According to DFT (PBEsol), GaAl₃AsSb₃ [Cm] (on the lattice of GaAl3PSb3) has a mean nearest-neighbour (NN) spacing of 2.542 angstrom and an average of the 4 shortest interatomic distances from the As site of 2.483 angstrom. Experiment gives NbNO (P21/c) a band gap of 2.1 eV (film). At the HSE06@PBE level, NbNO [I4₁md] (-1.5% biaxial strain in the (001) plane) shows a calculated minimum direct energy gap of 2.875 eV. According to DFT (PBE), CoAl [C2/m] (+2% biaxial strain in the (010) plane) has an electronic density of states near the Fermi level (within about 0.2 eV) of 0.704 states/eV per atom, a spin polarization near E_F of -27.28 %, a largest single-site spin moment (m_max) of 0.562 Bohr magnetons, an E_strained − E_unstrained of 8.336 meV/atom and a mean in-plane stress (negative in compression) of 5.363 GPa. At the PET-OMat-S (machine-learned potential) level, PtCoO2 [R-3m] (-4.5% uniaxial strain along [11-20]) shows an average volume per atom of 10.2 Å³/atom.